DFT results

At the RPBE level, a (100)-oriented surface of Pt5Se8 in F-43m (remark: on (100), next to Pt) shows a RPBE energy barrier for dissociative chemisorption of H2(g) of 0.72 eV and a RPBE energy of the H2 dissociation transition state relative to the gas-phase molecule and clean surface of 0.72 eV.
According to r2SCAN, a (211)-oriented surface of B2 ZrCo has an E_vac − E_F of 3.61 eV.
At the derived from HSE06, and from the study of doping limits (r²SCAN, against HSE06's band edges) level, CuAu-type InGaAs2 shows a doping-limit window width of 2.19 eV.
At the r2SCAN level, GaAl2Te3 in C2/m shows a K_0 of 15 GPa.
At the r2SCAN level, a (111)-oriented surface of Fe4Ni5Zn in Pmmm shows a surface energy σ of 2.30 J/m².
At the RPBE level, the (0001) surface of Fe2Co3Ge in P-3m1 shows a RPBE ΔE_ads(*H) of -0.39 eV.
At the LDA level, BaNi12B6 in R-3m shows a magnetic moment of 0.00 μ_B/atom.
According to r²SCAN+rVV10, W3Ru5B2 in P4/mbm has a theoretical density of 14.07 g cm⁻³, a formation energy ΔE_cp relative to the most competing phases of 87 meV atom⁻¹, an atomization energy per atom of 7.23 eV atom⁻¹ and a D(E_F) of 0.79 per eV per atom.
At the r2SCAN level, Y2Ni3Rh in R-3m shows a surface energy γ of the lowest-energy face in its most stable termination of 1.48 J/m².
According to r2SCAN, RuB2 in Pmmn has a theoretical density of 7.58 g cm⁻³, a formation energy ΔE_cp relative to the most competing phases of -14 meV atom⁻¹, an atomization energy per atom of 6.54 eV atom⁻¹ and a D(E_F) of 0.18 per eV per atom. Experimentally, RuB2 (Pmmn) has a density of 7.567 g/cm³ (X-ray).
According to r2SCAN, a (001)-oriented surface of SrPb2O3 in Pnma has a surface energy σ of 0.34 J/m².
At the HSE06 level, In4SeS5 in P3m1 shows a computed bandgap of 1.25 eV.
At the DD-r²SCANH with spin-orbit coupling level, InGaN2 in Pna2_1 shows a computed bandgap of 1.93 eV. When In0.5Ga0.5N (alloy, wurtzite, P63mc) is measured, the band gap is 1.75 eV (film, 295 K, optical absorption).
According to a hybrid's calculation of manganese's light (HSE06 ΔSCF on r²SCAN+U's structure, scaled to measurement), Ca4ZnO5 in I4 has an emission energy E_em of Mn²⁺ of 1.804 eV.
According to r2SCAN, a (103)-oriented surface of LaIn5 in Immm has an E_vac − E_F of 3.83 eV.
At the r2SCAN level, ZrCu7Al5 in Imm2 shows a magnetic moment of 0.00 μ_B/atom.
According to r2SCAN, a (11-20)-oriented surface of In2Bi in P6_3/mmc (remark: on (11−20), next to In) has an energy barrier for H2O dissociation from the molecularly adsorbed state (r²SCAN) of 1.17 eV, an activation barrier E_a for dissociative adsorption of H2O(g) calculated with the r2SCAN functional of 0.98 eV, a r²SCAN co-adsorption energy of adjacent H2O fragments of 0.16 eV and an energy of the H2O dissociation transition state with the r2SCAN functional of 0.983 eV.
According to r2SCAN, a dilute Ni solute in Hf5Si4 in P41212 has a Si-site substitutional solution enthalpy of Ni of 0.54 eV, a ΔH_sol(Ni on Si site) at saturation of 1.62 eV and a ΔV per Ni-for-Si substitution of -0.1 Å^3.
At the r2SCAN level, Ag8Zn4In in P-43m shows a mean atomic volume of 16.9 Å^3/atom.
At the r²SCAN+rVV10 level, Ni6CuAl in P4/mmm shows a maximum magnetic moment on an individual atom of 0.62 μB, a magnetization of 0.39 T, an unsigned degree of spin polarisation at E_F of 49 % and an energy gain of the FM state over the most stable alternative spin configuration of 43 meV per magnetic atom.
At the r²SCAN+rVV10 level, Sc3S2 in R-3m shows a shear elastic modulus of 48 GPa and a tensile modulus of 122 GPa.
At the a constant relaxation time in r²SCAN with spin-orbit coupling level, Cu2GeSe2S in Cc (temperature: 300) shows an undoped Seebeck coefficient at 300 K of -95 uV/K.
According to r²SCAN+rVV10, Cu3ScSe3 in R-3 has a theoretical density of 6.17 g cm⁻³, a formation energy ΔE_cp relative to the most competing phases of 23 meV atom⁻¹ and an atomization energy per atom of 4.31 eV atom⁻¹. In experiments on Cu3ScSe3 (trigonal, Cu2Gd2/3Se2 type), the density is 6.34 g/cm³ (X-ray).
At the a fit to the RPA's screening (on r²SCAN's bands) level, SO2F2 in P4_12_12 shows a screening parameter μ of 1.44 Å⁻¹.
At the r²SCAN+rVV10 level, CrNbSe4S in P2_1/m (remark: the magnetic order is undecided) shows a maximum magnetic moment on an individual atom of 2.77 μB, a magnetization of 0.23 T, an unsigned degree of spin polarisation at E_F of 29 % and an energy gain of the FM state over the most stable alternative spin configuration of 2 meV per magnetic atom.
According to RPBE, Cu3AsS4 in P-43m has a RPBE ΔE_ads(*N) of 1.83 eV.
At the r2SCAN level, a neutral N vacancy in LiEu4B3N6 in Im-3m (N-rich) shows a formation enthalpy of 3.55 eV.
According to r2SCAN, the (111) surface of CrB-type NbB in Cmcm (remark: on (111), N next to Nb, H to B and Nb) has a r²SCAN co-adsorption energy of adjacent NH3 fragments of -1.78 eV.
At the r2SCAN level, BaHf4N6 in Cmcm shows a theoretical density of 10.44 g cm⁻³, a formation energy ΔE_cp relative to the most competing phases of 19 meV atom⁻¹ and an atomization energy per atom of 6.89 eV atom⁻¹.
At the r2SCAN level, Pd5Au7 in C2/m shows an E_f of -0.08 eV atom⁻¹.
According to r²SCAN, of the electrons alone, at long wavelengths, MgF2 in Pbcn has a refractive index (RI) of 1.402 and a n_max − n_min of 0.009. In the lab, MgF2 (P42/mnm) shows a size of the birefringence of 0.012 (single crystal, at 589.3 nm). In the lab, MgF2 (rutile, P42/mnm) shows a refractive index of 1.378.
At the r²SCANh level, Ba8Zn15SnO24 in Fmm2 shows a magnetic moment of 0.00 μ_B/atom.